Calculated properties

At the r2SCAN+rVV10 level, mitrofanovite Pt3Te4 shows a lattice constant a of 4.000 Å, a lattice constant c of 36.06 Å, a density of 10.92 g/cm³ and a mean distance to the nearest neighbour of 2.645 Å. As measured, it has a = 3.988, c = 35.39 Å (diffraction).